Computed values

1. SnSb₂Te₄ [R3̄m, #166]: HSE06 V/N 33.1 Å3/atom; vs lab value: volume 31.94 Å³/atom (diffraction)
2. ThNI [P4/nmm, #129]: r2SCAN+rVV10 average in-plane hole effective mass 0.89 m₀
3. LiZrSiAs [P4/nmm, #129]: r²SCAN minimum over directions of the r2SCAN phonon-limited resistivity ρ at 300 K 13.05 uOhm cm, resistivity ratio of the least conductive to the most conductive direction at the r2SCAN level 6.43, ρph(77 K) from Ziman's formula with r2SCAN 1.55 uOhm cm, r2SCAN relative temperature coefficient of the electron-phonon resistivity, d(ln ρ)/dT, at 300 K 0.41 % per K, τ_Drude (300 K, r2SCAN) 23.0 fs, intraband plasma energy at the r2SCAN level 3.42 eV
4. CaCd₂Sb₂ [P3̄m1, #164]: r2SCAN+rVV10 lowest optic-mode frequency ω_opt,min 49 cm^-1, max. Gamma-point phonon frequency (incl. LO/TO splitting) 194 cm^-1, vibrational frequency of calcium moving in phase with its own copies 150 cm^-1
5. LuTe2 [P4/nmm]: r2SCAN+rVV10, for the best-conducting or the mean polarisation Epl of the lowest plasmon mode (best-conducting or average polarization) 16.94 eV
6. Ba(ClO₃)₂·H₂O [C2/c, #15]: HSE06 theoretical Eg^dir 7.13 eV
7. beta-BaB₂O₄: r²SCAN V/N 13.8 Å3/atom; vs lab value: volume 13.92 Å³/atom (323 K, diffraction)
8. LiGeBS₄ [I4̄, #82]: DD-r2SCANH with spin-orbit coupling offset of the lowest direct gap above the band gap computed with DD-r²SCANH 0.16 eV
9. Li₄CdN₂ [R3m, #160]: r2SCAN+rVV10 theoretical EP at the smallest direct gap 1.35 eV, theoretical absorption onset relative to the band gap 0.11 eV
10. KAuZn₂ [R3̄m, #166]: LDA V/N 24.0 Å3/atom
11. Pb6Sb6S17 [P21212]: r²SCAN static dielectric constant ε0 53.3
12. La2BiO3Br3 [P21/m]: r2SCAN+D4 formation energy per atom -2.65 eV per atom
13. Ru₂NbGa [I4/mmm, #139]: r²SCAN formation energy per atom -0.57 eV per atom
14. wurtzite CdS [P6₃mc, #186]: optB86b-vdW net spin moment 0.00 μB/atom
15. AgInS₂ [R3̄m, #166]: r²SCAN (remark: without LO-TO splitting) highest Γ-point phonon frequency 279 cm^-1
16. CaCuH3 [Pm-3m]: r²SCAN V/N 9.3 Å3/atom